Mg$_{2}$ZnBN$_{3}$ (space group No. 194), neutral N monovacancy (5-fold site), 42-atom cell; r²SCAN; average nearest-neighbor outward relaxation at the defect site -0.014 Å; largest displacement magnitude among host-lattice atoms 0.054 Å
ScMoO$_{4}$F (space group No. 12); PET-OMAD-S (machine-learned potential); softest optical mode frequency at q = 0 (negative if unstable) 39.39 cm⁻¹
Yb$_{2}$O$_{2}$Se (space group No. 164); HSE06; cell volume per atom 16.1 Å³ per atom; vs expt.: volume 16.41 Å³/atom (diffraction)
CsAgF$_{3}$ (space group No. 140); r²SCAN; cell length a 6.327 Å; length of lattice vector c 8.729 Å; calculated density 5.660 g/cm^3; mean NN distance 2.324 Å; average bond length from Cs to its 12 closest atoms 3.140 Å; vs expt.: a = 6.489, c = 8.52 Å (powder, X-ray diffraction)
MnFe2Ni (space group P4mm); PBEsol (remark: doubtful); net spin moment 0.65 Bohr magnetons per atom
GaAl$_{2}$BN$_{4}$ (space group No. 82), (100) face, 8.5 Å film; mTASK (remark: doubtful: a missing or small moment may come from starting with too little spin, or none); E$_{vac}$ − E$_{VBM}$ 5.63 eV
Hf3Zr3CoSb2 (space group P-62m), neutral Zr vacancy, 27-atom cell; r²SCAN; average nearest-neighbor outward relaxation at the defect site -0.013 Å; largest displacement magnitude among host-lattice atoms 0.083 Å
Co$_{4}$Ag$_{5}$Cu$_{3}$ (space group No. 156); optB88-vdW; mean density of states in a window of roughly ±0.4 eV centred on E$_{F}$ 0.725 states/eV per atom; spin polarization near the Fermi level -55.12 %; max. atomic spin moment m$_{s}$ 1.696 μ_B
Ag$_{3}$Pd$_{5}$ (space group No. 44); PBEsol; calculated E$_{gap}$ 0.00 eV
GdNiO3 (space group Pnma); r²SCAN; net spin moment 1.60 Bohr magnetons per atom; vs expt.: saturation moment per atom 1.5 μB (powder, in a saturating field, 2 K, magnetization to 14 T)
Mg2LaZn2 (space group I4/mmm), (100) surface, 6.5 Å film; HSE06; mean density of states in a window of roughly ±0.2 eV centred on E$_{F}$ 0.626 states/eV per atom
BaTi4S8 (space group R-3m), Se substituting for S (site 1 of 2), 12.5% Se; r²SCAN; cell length a 6.920 Å; length of lattice vector c 22.76 Å; ⟨d$_{NN}$⟩ (dopant site, 3-fold coordination) 2.574 Å; change in cell volume per atom 0.597 %
TaZn8 (space group I4/mmm), (100) surface, 16.3 Å film; WC (remark: doubtful: it includes the strain energy of another functional's geometry); surface formation energy 1.43 J/m2
InAlS$_{3}$ (space group No. 12), ultrathin sheet, 2 layers; HSE06+D3; calculated minimum direct band gap 2.836 eV
Au$_{6}$Sn$_{2}$Bi (space group No. 15); r²SCAN; cell length a 11.59 Å; cell parameter along the b axis 9.512 Å; length of lattice vector c 7.751 Å
Nb$_{2}$W$_{2}$S$_{7}$Te (space group No. 156), Sb substitutional on W (site 2 of 2), 1 in 6; r²SCAN+D3(BJ); ΔE$_{sub}$ 4.26 eV